DFT results

1. monoclinic HfW₂TiO₈ in P2/m, monoclinic, biaxial ε∥ = +2.4%, (001) plane: DFT-PBEsol D(E) averaged from about 0.4 eV below to about 0.4 eV above EF 0.572 states/eV per atom, ΔE vs. the undeformed cell 9.850 meV per atom, direction-averaged in-plane stress σip (positive for tension) 5.774 GPa
2. h-ScN in P6₃/mmc, hexagonal: DFT-PBE computed min. direct gap 1.143 eV; vs expt.: ScN (rock-salt, Fm-3m): smallest direct gap = 2.1 eV
3. orthorhombic TiTaCo₂Al₈ in Imm2, orthorhombic, biaxial ε∥ = +1%, (001) plane: PET-OMat-S (machine-learned potential) atomic volume 15 Å³ per atom
4. hexagonal TiSiC₂ in P6₃mc, hexagonal: PET-OMat-S+D3(BJ) (machine-learned potential) formation energy -0.1 eV atom⁻¹
5. trigonal Ru₂PtNi in P3m1, trigonal, biaxial ε∥ = -1%, (0001) plane: DFT-PBEsol atomic volume 13 Å³ per atom
6. trigonal Rb₂ZnCuCl₆ in P3̄m1, trigonal: DFT-HSE06 computed band gap Eg 0.0 eV
7. rutile MgF₂, biaxial ε∥ = -2.4%, (001) plane: PET-OMAD-S+D3(BJ) (machine-learned potential) atomic volume 10 Å³ per atom; vs expt.: unstrained MgF2 (P42/mnm): volume = 10.87 Å³/atom (diffraction)
8. rhombohedral GaN in R3̄m, rhombohedral: DFT-PBE lowest zone-center optical phonon frequency (negative if imaginary) 110.9 cm^-1
9. monoclinic K₂BaSnO₄ in C2/m, monoclinic, biaxial ε∥ = +1.2%, (100) plane: DFT-PBEsol d_max from Sn to its first coordination shell 2.244 Å, strain along the (100) plane normal -0.503 %
10. tetragonal Hg₂SeS in P4̄m2, tetragonal, biaxial ε∥ = -2.4%, (100) plane: rSCAN atomic volume 27 Å³ per atom
11. hexagonal MoN in P6₃/mmc, hexagonal: DFT-PBEsol lattice parameter along the a axis 2.829 Å, length of lattice vector c 11.29 Å, theoretical density 9.327 g/cc, mean nearest-neighbour distance 2.144 Å, minimum distance from Mo to its nearest neighbors 2.130 Å, d_max from Mo to its first coordination shell 2.189 Å; vs expt.: MoN (phase not stated): density = 9180 kg/m³, or 9.18 g/cm³
12. orthorhombic CrMoO₆ in Imma, orthorhombic, under 4.5 GPa: DFT-r2SCAN lattice parameter along the a axis 7.155 Å, unit cell dimension b 7.127 Å, length of lattice vector c 8.164 Å, theoretical density 3.892 g/cc, mean nearest-neighbour distance 1.723 Å, ⟨d⟩ from the Cr site to its 6 NNs 1.849 Å
13. TiN, ε_[001] = -1.5%, uniaxial: MEAM (force field) lowest zone-center optical phonon frequency (negative if imaginary) 454.8 cm^-1
14. Sc3In2N5 in R-3m: DFT-PBE conduction-band effective mass 0.62 m0
15. rhombohedral Cd₂Ge₂N₃Cl₃ in R3, rhombohedral: r²SCAN+D3(BJ) (remark: doubtful: it includes the strain energy of another functional's geometry) formation energy -0.4 eV atom⁻¹
16. ZrTiSn2S8 in C2/m, -1.2% biaxial strain in the (001) plane: DFT-r2SCAN lattice parameter along the a axis 12.35 Å, unit cell dimension b 7.248 Å, length of lattice vector c 7.182 Å, theoretical density 3.892 g/cc, mean nearest-neighbour distance 2.493 Å, minimum distance from Sn to its nearest neighbors 2.534 Å
17. monoclinic YScInN₃ in Cm, monoclinic, +4.5% shear deformation between [001] and [010]: DFT-r2SCAN reciprocal of the direction-averaged inverse hole effective mass 0.482 m0, ΔE vs. the undeformed cell 9.945 meV per atom, shearing stress (τ) 5.437 GPa
18. tetragonal LaYAu₂Bi₄ in P4mm, tetragonal, ε_[100] = -1%, uniaxial: DFT-PBEsol atomic volume 26 Å³ per atom
19. trigonal Ga₂BP₂Sb in P3m1, trigonal: DFT-PBE lowest zone-center optical phonon frequency (negative if imaginary) 49.89 cm^-1
20. InGaAs2 in P-4m2, on the lattice of InGaP2: DFT-PBE C33 120.6 GPa, C44 42.30 GPa
21. orthorhombic SiGe in Imm2, orthorhombic: DFT-PBEsol formation energy 0.0 eV atom⁻¹
22. tetragonal BaLa₂Cu₂O₆ in I4/mmm, tetragonal, at the lattice parameters of SrLa₂Cu₂O₆: PBE+D3 computed band gap Eg 0.0 eV
23. trigonal WMoS₂Se₂ in P3m1, trigonal, biaxial ε∥ = +1%, (0001) plane: GFN1-xTB (tight binding) atomic volume 19 Å³ per atom
24. zincblende SnGe, biaxial ε∥ = -1.5%, (001) plane: PET-OMAD-S (machine-learned potential) atomic volume 28 Å³ per atom